Computed values

Cd5HgS4Te2 (P1) / GGA-PBEsol / bulk modulus B0 53 GPa
niobium osmium phosphide NbOsP (F-43m) / HSE / bulk modulus B0 240 GPa
titanium chromium carbide TiCrC2 (R3m) / GGA-PBEsol / bulk modulus B0 308 GPa
KAlSiO4 (I-4) / GGA-PBEsol / bulk modulus B0 55 GPa; vs measured: KAlSiO4 (P63): bulk modulus = 58.6 GPa (powder, synchrotron X-ray diffraction to 6.1 GPa at room temperature)
V4C2As3P (Pm) / r2SCAN+D3(BJ) / bulk modulus B0 72 GPa
Ca2VNi2 intermetallic (C2/m) / r²SCAN / bulk modulus B0 64 GPa
BaCaAg2Zn2 (P-3m1) / GGA-PBEsol / bulk modulus B0 42 GPa
In3AlGa2P5Bi (Cm) / GGA-PBEsol / bulk modulus B0 66 GPa
Cd6S3SeTe2 (C2/m) / PET-OMat-S (machine-learned potential) / bulk modulus B0 54 GPa
calcium magnesium copper arsenide Ca3Mg2Cu2As4 (P-3m1) / GGA-PBEsol / bulk modulus B0 62 GPa
Sc4SiGeS2 (I-4m2) / PET-OMat-S (machine-learned potential) / bulk modulus B0 80 GPa
calcium rhodium gold nitride Ca2RhAuN (P4/mmm) / PET-OMat-S (machine-learned potential) / bulk modulus B0 80 GPa
Hf4InAl (P-6m2) / PET-OMat-S (machine-learned potential) / bulk modulus B0 106 GPa
Al7P6As (R3m) / PET-MAD-S 1.6 (machine-learned potential) / bulk modulus B0 78 GPa
BaV2As2O11 (R-3m) / GGA-PBEsol / bulk modulus B0 84 GPa
mercury indium selenide HgIn2Se2 (R-3m) / PET-OMAD-S (machine-learned potential) (remark: doubtful: it relaxed to a cell whose proportions differ from the given one's by over 8%) / bulk modulus B0 16 GPa